Computed values

Ge9Si7 (Pm), neutral Ge vacancy (site 8 of 9), 32-atom cell, Ge-rich by PBE (remark: doubtful: it includes the strain energy of another functional's geometry) -> formation energy 2.12 eV
ordered ThSi0.5Ge0.5 (Pmc21, no. 26), (010)-oriented surface, thickness t = 5.9 Å by PBEsol -> work function 3.27 eV
ordered W0.5Mo0.5S0.75Se1.25 (P3m1, no. 156) by LDA -> calculated width of the largest electronic gap close to E_F 0.546 eV, calculated energy gap between occupied and unoccupied states 0.546 eV
B3As2Sb (Imm2), (100) surface, 6.9 Å film by revPBE -> calculated band gap E_g 0.41 eV
chalcopyrite silver gallium disulfide (I-42d, no. 122) by PBE+D3(BJ) -> calculated lowest direct band-gap energy E_dir 1.051 eV [experiment: band gap 2.73 eV (direct)]
Ba2PCl (R-3m, no. 166), (11-20)-oriented surface, thickness t = 4.6 Å by HSE06@PBE -> E_vac − E_CBM 1.52 eV
SnPbS2 (P4/mmm) by MS2 (remark: doubtful: it includes the strain energy of another functional's geometry) -> enthalpy of mixing ΔH_mix from the Fm-3m end members PbS and SnS 7.135 meV/atom
orthorhombic zinc monoantimonide (Pbca, no. 61) by MACE-MPA-0 (machine-learned potential) -> V/N 25.5 Å^3/atom [experiment: volume 24.41 Å³/atom (diffraction)]
ZnPbS2 (P63mc, no. 186), neutral lead on the sulfur site (Pb_{S}) (4-fold site), 32-atom simulation cell by PBEsol0 (remark: doubtful) -> total spin magnetic moment of the cell 0.500 μ_B, max. atomic spin moment m_s 0.060 μ_B
GaIn2As2Sb (P3m1, no. 156), (11-20)-oriented surface, thickness t = 4.4 Å by PBE -> average nearest-neighbor distance 2.577 angstrom, geometric slab thickness excluding atomic radii 3.265 angstrom, minimum interatomic distance 2.439 angstrom
wurtzite cadmium(II) telluride, (10-10)-oriented surface, thickness t = 7.9 Å by HSE06@PBE -> calculated band gap E_g 2.10 eV [experiment: CdTe (P63mc): band gap 1.47 eV (film, UV-Vis absorption)]
GeCr2SiTe6 (R3) by rVV10 -> V/N 28.7 Å^3/atom
SnGeSi4 (Imm2, no. 44) by PBEsol (remark: without LO-TO splitting) -> highest Γ-point phonon frequency 458 cm-1
NiRuGe2 (P4/mmm, no. 123), (110)-oriented surface, thickness t = 8.6 Å by PET-OMat-S (machine-learned potential) -> surface energy σ 0.68 J/m2
Ni9PtFe2 (Cmmm, no. 65) by SevenNet-0 (machine-learned potential) -> shear modulus (VRH average) 58.43 GPa, VRH Young's modulus 160.7 GPa, highest Γ-point phonon frequency of the simulation cell 272.5 cm-1, Hill-averaged Poisson ratio 0.375, speed of sound (longitudinal, polycrystalline) 5.361 km s⁻¹, aggregate shear-wave velocity V_S 2.394 km s⁻¹
Zn5S4Te (I-4m2), (100) surface, 7.9 Å film by PBE -> ionisation energy 5.09 eV
ordered Ta0.5Nb0.5WS4 (Imm2, no. 44) by PBE+D3(BJ) -> a-axis lattice constant 3.224 angstrom, lattice parameter b 24.02 angstrom, c-axis lattice parameter 5.591 angstrom
Ge2Sn (P-3m1, no. 164), neutral vacancy on the germanium sublattice (V_{Ge}) (next to 3 Ge and 1 Sn), tin-rich, 24 atoms/cell by PBE -> formation energy 0.51 eV
PtCo2Fe3 (P4/mmm, no. 123), (110)-oriented surface, thickness t = 3.9 Å by r2SCAN (remark: doubtful: it includes the strain energy of another functional's geometry) -> surface energy σ 2.36 J/m2
TiAsCl (P3m1) by PBEsol -> calculated band gap E_g 0.48 eV
ordered Hf0.5Zr0.5, (11-20) surface slab, approx. thickness 10 Å, Fe instead of the outermost Hf by PBE -> average nearest-neighbor distance 2.742 angstrom, out-of-plane distance between the outermost atoms 7.826 angstrom, substituent–host nearest-neighbor distance in the film 2.466 angstrom
Ru5Cu2Al7 (P4/mmm), Ge substituting for Al (site 2 of 4), 14.3% Ge by PBE -> near-Fermi-level density of states (DOS, window half-width ≈ 0.4 eV) 0.433 states/eV per atom
dicopper sulfate (Cu2SO4) (Fddd, no. 70), 2D slab, 3-layer by vdW-DF2 -> cleaving energy 0.65 J/m2
silver aluminium oxide (AgAlO2) (P63/mmc, no. 194), mercury substituting for aluminum (Hg_{Al}), doped with 12.5% mercury and biaxially strained by +1% in the (0001) plane by PBEsol -> a-axis lattice constant 2.911 angstrom, c-axis lattice parameter 12.29 angstrom, doped-site bond distance d_avg, averaged over the 6 nearest neighbours 2.167 angstrom, lattice volume change on a per-atom basis 1.214 %